First-principles data

Q: What does PET-OMAD-S (machine-learned potential) give for Pb2Zn3S4Se (R3m)?
A: The volume per atom is 24.8 Å³ per atom.

Q: What does r2SCAN meta-GGA give for Ti2ZrBa3O9 (Pmm2) (+1.2% biaxial strain in the (001) plane)?
A: The volume per atom is 13.9 Å³ per atom.

Task: estimate the DFT (PBEsol) result for GeZrO4 (Cmmm).
Answer: volume per atom 11.3 Å³ per atom
Experiment gives GeZrO4 (I41/a) a volume of 10.41 Å³/atom (diffraction).

Task: estimate the DFT-LDA result for orthorhombic dicobalt phosphide.
Answer: volume per atom 10.0 Å³ per atom
Experiment gives it a volume of 10.92 Å³/atom (diffraction).

Q: What does SevenNet-l3i5 (machine-learned potential) give for InBN2 (R3m)?
A: The volume per atom is 10.8 Å³ per atom.

Task: estimate the SevenNet-0 (machine-learned potential) result for Lu2ScAlO6 (I4/m) (at 6 GPa).
Answer: volume per atom 10.7 Å³ per atom

Q: What does DFT (PBE) give for NbTaLi2O6 (R3) (-1.5% biaxial strain in the (0001) plane)?
A: The volume per atom is 11.2 Å³ per atom.

Task: estimate the PET-OMat-S (machine-learned potential) result for MoTe2 (molybdenum ditelluride) (Pa-3).
Answer: volume per atom 25.5 Å³ per atom
Experiment gives MoTe2 (P63/mmc) a volume of 24.96 Å³/atom (diffraction).